K substituting for Ba in BaPbSSe [R3m] (1 in 7) was studied in PBE, where its cell length a equals 4.474 Å, its c-axis lattice parameter equals 21.97 Å, its average of the 6 shortest interatomic distances from the doping site equals 3.301 Å and its relative variation of the volume per atom equals -0.762 %.
Within PBE+D3(BJ), the Ca2Au2Pb(100) surface [P4/mbm, #127] (d_slab = 11.7 Å) is found to have a work function Φ of 2.91 eV.
In the lab, MgSb2O6 (P42/mnm) shows a formation enthalpy of -1733 kJ/mol (at 298 K, from the Gibbs energy and entropy). MgSb2O6 [C2/m, #12] was studied in PBE, where its formation energy equals -1.30 eV/atom.
Within PBE, the (100) surface of ZrTiO4 [Pmn21] (3.9 Å film) (remark: doubtful: it includes the strain energy of another functional's geometry) is found to have a specific surface energy of 0.38 J/m2.
ordered GaP0.2As0.8 [R3m, #160] was studied in PBE, where its formation energy equals -0.36 eV/atom.
A neutral Ta vacancy (site 3 of 3) in Ta3VO10 [Amm2] (28-atom cell) was studied in LAK, where its net magnetic moment of the simulation cell (spin only) equals 5 μ_B and its maximum local spin moment equals 0.975 μ_B.
CsRbSnBrCl5 [Imm2, #44] was studied in SevenNet-0 (machine-learned potential), where its volume equals 34.3 A^3/atom.
The (11-20) surface of MgZn2Te3 [P3m1] (8.7 Å film) was studied in r2SCAN, where its E_vac − E_CBM equals 3.14 eV.
Within PBEsol, PtZn2 [Fm-3m] is found to have a DOS within ~0.4 eV of EF of 0.316 states/eV per atom.
Within PBEsol, CuAu-ordered Al0.5In0.5As is found to have a volume of 25.4 A^3/atom.
Within HSEsol, the point defect P_O (next to 3 Sn) in Zn2Sn3O8 [P63mc, #186] (1/16 substitution) is found to have a computed max. energy gap near EF of 0.456 eV, a computed HOMO-LUMO gap of 0.000 eV, a net magnetic moment of the simulation cell (spin only) of 1 μ_B and a maximum local spin moment of 0.307 μ_B.
Within PBE, the SrZrO3(001) surface [Pnma, #62] (d_slab = 11.7 Å) is found to have a mean nearest-neighbour distance of 2.132 Å, a slab thickness between the outermost nuclei of 10.59 Å and a shortest interatomic distance of 1.935 Å.
the ThCr2Si2-type LaCo2P2(101) surface (d_slab = 7.1 Å) was studied in PBEsol, where its specific surface energy equals 1.49 J/m2.
the bcc Ta(001) surface (d_slab = 16.4 Å) was studied in PBE, where its DOS within ~0.2 eV of EF equals 1.119 states/eV per atom.
Within PBE+D3(BJ), a sheet of GeSSe [P3m1] (1 layer) (remark: doubtful) is found to have a valence band maximum below the vacuum level of 5.56 eV.
Within PBE+rVV10L, Hf2Se3S [Cm] (remark: doubtful: it includes the strain energy of another functional's geometry) is found to have a formation energy of -1.40 eV/atom.